Computed values

crystal & space group & method & remark & ω_max(Γ) [cm-1] & experiment \\
\hline
hexagonal Mn5Si3 & P63/mcm, no. 193 & DFT (r2SCAN) & without LO-TO splitting & 444 & - \\
rhombohedral Sb2Te3 & - & r²SCAN+rVV10 & without LO-TO splitting & 173 & highest zone-centre phonon 165 cm⁻¹ (rhombohedral, Raman spectroscopy) \\
monoclinic Rb2W2O7 & P21/c, no. 14 & DFT (r2SCAN) & without LO-TO splitting & 913 & - \\
cubic Ag3PSe4 & P-43n, no. 218 & DFT (r2SCAN) & has imaginary modes; without LO-TO splitting & 412 & - \\
hexagonal CsMgBr3 & P63/mmc, no. 194 & r²SCAN+rVV10 & without LO-TO splitting & 336 & - \\
PdPS & Pbcn & r²SCAN+rVV10 & without LO-TO splitting & 483 & - \\
orthorhombic BaGa4O7 & Pmn21, no. 31 & DFT (r2SCAN) & without LO-TO splitting & 790 & - \\
Ba2SrCo2O6 & R-3m & r²SCAN+U & has imaginary modes; without LO-TO splitting & 755 & - \\
orthorhombic RbAu2As & Cmcm, no. 63 & r²SCAN+rVV10 & has imaginary modes; without LO-TO splitting & 272 & - \\
CuI & P-3m1 & r²SCAN+rVV10 & without LO-TO splitting & 169 & CuI (F-43m): highest zone-centre phonon 133 cm⁻¹ (single crystal, 80 K, Raman) \\
triclinic Li3Al(BO3)2 & P-1, no. 2 & DFT (r2SCAN) & without LO-TO splitting & 1428 & - \\
orthorhombic LaCrS3 & Pnma, no. 62 & DFT (r2SCAN) & without LO-TO splitting & 372 & - \\